First-principles data

Task: estimate the PBE result for the (100) surface plane of ordered PtGe0.5Si0.5 [Pmma, orthorhombic] (4.9-Å-thick slab) (remark: doubtful).
Answer: density of states within about 0.2 eV of the Fermi level 0.171 states/eV per atom

Measurements on YPO4 (I41/amd) find a band gap of 8.1 eV.
Q: What does PBEsol give for xenotime yttrium orthophosphate [I41/amd, tetragonal]?
A: The calculated widest gap near the Fermi level is 5.986 eV and the calculated gap between filled and empty levels is 5.986 eV.

Task: estimate the PBEsol result for the (100) surface of In2SeS [Pmn21] (4.0 Å film).
Answer: mean distance to the nearest neighbour 2.584 Å, distance between the film's outermost nuclei 3.227 Å and shortest distance between two atoms 2.513 Å

Measurements on the (0001) surface of Ti (P63/mmc) find a work function of 4.45 eV ((0001) face).
Task: estimate the RPBE result for the (0001) surface plane of α-titanium (18.6-Å-thick slab).
Answer: work function 4.29 eV

Q: What does LDA give for a neutral W(Si) center (next to 4 Ge, 4 Mo, 1 Si and 1 W) in ordered W0.5Mo0.5Ge0.5Si1.5 [P4mm, tetragonal] (periodic cell with 24 atoms)?
A: The mean outward shift of the defect site's first shell of neighbours is 0.017 Å and the largest shift of a host atom is 0.032 Å.

Q: What does SevenNet-l3i5 (machine-learned potential) give for the (010) surface plane of Ti2GaSi [Pmc21, orthorhombic] (15.3-Å-thick slab)?
A: The surface energy is 1.89 J/m2.

Q: What does LDA give for S substituting for Cl (next to 1 Mg and 2 Zn) in a sheet of Mg2ZnCl6 (1 in 18) (remark: doubtful)?
A: The ionization potential is 7.47 eV.

Task: estimate the PW91 result for Ag2In3 [P-3m1, trigonal] (remark: doubtful: it includes the strain energy of another functional's geometry).
Answer: formation energy 0.03 eV/atom

When VB (Cmcm) is measured, the formation enthalpy is -138.49 kJ/mol (298 K).
Task: estimate the LDA result for VB (vanadium monoboride) [Fm-3m, cubic] (remark: doubtful: it includes the strain energy of another functional's geometry).
Answer: formation energy -0.41 eV/atom

Q: What does PBE0@PBE give for a sheet of BiSbSeTe2 [R3m] (2 layers)?
A: The calculated smallest direct gap is 1.219 eV.

Task: estimate the LDA result for Pb substituting for Ga in Ga2Al2GeO8 [C2/m] (1 in 4) (remark: doubtful).
Answer: net spin moment of the cell 0.047 μB and largest spin moment on one atom 0.011 μB

Q: What does HSE06@PBE give for the (100) surface plane of GeSi5 [Imm2, orthorhombic] (3.9 Å film with H-terminated surfaces)?
A: The electron affinity is 2.65 eV.

Task: estimate the PBEsol result for GaAlAsSb [P3m1].
Answer: lattice constant a 4.162 Å and lattice constant c 27.45 Å

Q: What does PBE give for the (110) surface plane of PtCuO2 [Pmna, orthorhombic] (9.9-Å-thick slab)?
A: The work function is 5.08 eV.

Experimentally, TiC (Fm-3m) has a mean surface energy of 1.19 J/m² (face).
Q: What does PBE give for the (110) surface plane of B3 titanium monocarbide (10.0-Å-thick slab) (remark: doubtful: it includes the strain energy of another functional's geometry)?
A: The surface energy is 1.89 J/m2.

Task: estimate the LDA result for NbWSe4 [C2/m, monoclinic] (remark: doubtful: it includes the strain energy of another functional's geometry).
Answer: formation energy -0.71 eV/atom